We ran DFT (PBE) on L12 Ni3Fe (Pm-3m) and found that its net spin moment is 1.16 μB/atom. Experiment gives it a saturation moment per atom of 1.22 μB (single crystal, 300 K, atomically ordered, volume magnetization).
When Ba2MnCdO4 (P4/mmm) (-2.4% biaxial strain in the (001) plane) is calculated with MACE-MPA-0 (machine-learned potential), the elastic strain energy is 7.805 meV per atom and the direction-averaged in-plane stress σip (positive for tension) is -2.929 GPa.
We ran PET-OMAD-S (machine-learned potential) on wurtzite InSb (+2% biaxial strain in the (0001) plane, other dimensions held) and found that its lowest ω_opt(Γ) (< 0 if imaginary) is 32.96 1/cm.
When hcp Mg (P63/mmc) is calculated with DFT (PBE), the density of electronic states g(E) within roughly 0.2 eV on either side of the Fermi level is 0.432 states/eV per atom, the isotropically averaged Drude plasma energy is 7.715 eV, the in-plane Drude plasma frequency is 7.539 eV, the unscreened plasma frequency along c is 8.055 eV, the directionally averaged resistivity–mean free path product is 9.527 10⁻¹⁶ Ω m² and the product of resistivity and electron mean free path in the ab plane is 9.791 10⁻¹⁶ Ω m².
We ran DFT (r2SCAN) on a sheet of ZnSc2Se4 and found that its E_vac − E_VBM is 5.57 eV.
When Ba2ZrTiO6 (P4/mmm) (-1.5% biaxial strain in the (110) plane) is calculated with DFT (PBE), the lattice strain Δd/d0 of the (110) planes is 0.998 %.
We ran DFT (PBE) on wurtzite BeTe (P63mc) (-1.2% biaxial strain in the (0001) plane) and found that its elastic strain energy is 2.996 meV per atom and its direction-averaged in-plane stress σip (positive for tension) is -1.768 GPa.
We ran DFT (r2SCAN) on Nb4As3P (C2) (-0.8% biaxial strain in the (010) plane) and found that its longest Nb–neighbour distance in the first coordination sphere is 2.624 Å and its lattice strain Δd/d0 of the (010) planes is 0.758 %.
We ran PET-OMAD-S (machine-learned potential) on cubic Laves phase Be2Ta (at 6 GPa) (remark: without LO-TO splitting) and found that its highest optical phonon frequency at Γ is 644 1/cm.
When Nb2CGe (R-3m) is calculated with DFT (PBE), the average volume per atom is 14.7 Å3/atom.
We ran DFT (PBE) on Cs2AuScCl6 (P-3m1) (remark: doubtful) and found that its harmonic mean of the directional hole effective masses is 8.059 m0.
We ran DFT (PBE) on Ge6Si5C (P3m1) (at 10 GPa) and found that its calculated E_gap is 0.00 eV.
When Mg8GdNi4 (I4/mmm) is calculated with PBE+U, the average volume per atom is 17.7 Å3/atom.
When Ba2SrTi3O9 (Amm2) is calculated with SevenNet-0 (machine-learned potential), the lowest ω_opt(Γ) (< 0 if imaginary) is 63.06 1/cm.
When Rb2BrI (P4/mmm) is calculated with DFT (PBEsol), the lowest ω_opt(Γ) (< 0 if imaginary) is 25.91 1/cm and the average electronic part of the relative permittivity is 2.719.
When beta1-NiZn (-1.6% biaxial strain in the (001) plane) is calculated with DFT (PBE), the density of electronic states g(E) within roughly 0.2 eV on either side of the Fermi level is 0.335 states/eV per atom, the Fermi velocity averaged over the Fermi surface is 7.037 10⁵ m/s, the elastic strain energy is 2.282 meV per atom and the direction-averaged in-plane stress σip (positive for tension) is -1.871 GPa.
We ran PET-OMat-S (machine-learned potential) on HfTiSi4 (F222) (remark: without LO-TO splitting) and found that its highest optical phonon frequency at Γ is 384 1/cm.
We ran PET-MAD-S 1.6+D3(BJ) (machine-learned potential) on Al5P4As (R3m) and found that its modulus of rigidity (Hill average) is 46.54 GPa, its E_Hill is 116.8 GPa, its single-crystal elastic constant C11 is 150.8 GPa, its single-crystal elastic constant C12 is 48.86 GPa, its single-crystal elastic constant C13 is 38.74 GPa and its single-crystal elastic constant C33 is 161.8 GPa.
We ran DFT (PBEsol) on GeSi5 (Imm2) and found that its bulk elastic modulus is 90 GPa.
When AgCuCl2 (P3m1) (+3.6% biaxial strain in the (0001) plane, other dimensions held) is calculated with GFN1-xTB (tight binding), the calculated E_gap is 1.72 eV.
We ran PET-OMat-S (machine-learned potential) on Ge3C (P-3m1) and found that its single-crystal elastic constant C44 is 41.11 GPa.
We ran DFT (LDA) on PbTiTe3 (R3m) and found that its heat of formation is -0.49 eV/atom.
When Ni6GaAl (P4/mmm) is calculated with WC, the net spin moment is 0.16 μB/atom.
We ran GFN1-xTB (tight binding) on Ag2ClI (P4mm) (remark: doubtful: it relaxed to a cell whose proportions differ from the given one's by over 8%) and found that its average volume per atom is 26.0 Å3/atom.
When In4Ga3As7 (R3m) is calculated with SevenNet-l3i5+D3(BJ) (machine-learned potential), the heat of formation is -0.21 eV/atom.
We ran DFT (r2SCAN) on Re3B (Cmcm) (at 15 GPa) and found that its lattice constant a is 2.865 Å, its lattice parameter b is 9.249 Å, its cell length c is 7.199 Å, its density ρ is 19.83 g/cc, its mean nearest-neighbour (NN) spacing is 2.206 Å and its min. Re–1NN distance is 2.192 Å. As measured, Re3B (Cmcm) has a = 2.89, b = 9.313, c = 7.258 Å (diffraction, on the paper's own axes). As measured, Re3B (orthorhombic, Cmcm) at ambient pressure has a density of 19.36 g/cm³ (theoretical density from lattice).
When rock-salt HfN (Fm-3m) is calculated with DFT (PBEsol), the single-crystal elastic constant C44 is 120.8 GPa, the Hill-averaged Poisson ratio is 0.260, the polycrystalline longitudinal sound velocity is 5.998 km/s, the transverse acoustic velocity vT in polycrystalline form is 3.416 km/s and the Debye characteristic temperature from elastic data is 501.4 K. Measurements on it find a C44 of 150 GPa (295 K, neutron scattering), a Poisson's ratio of 0.25 (cubic) and a Debye temperature of 291 K (NaCl type, 298 K, diffraction, X-ray Debye-Waller factors).
We ran rev-vdW-DF2 on CdSnTe2 (P4mm) and found that its heat of formation is -0.05 eV/atom.
We ran DFT (PBE) on SrCa2F6 (I4/mmm) (+2% biaxial strain in the (001) plane, other dimensions held) and found that its static relative permittivity is 10.4.
We ran DFT (r2SCAN) on B1 AlN (at 1.5 GPa) and found that its average electron effective mass is 0.39 m0.
When In4AlBN6 (P3m1) is calculated with LAK, the calculated direct band gap is 0.603 eV.
When trigonal SrGe2 is calculated with DFT (PBE), the heat of formation is -0.49 eV/atom.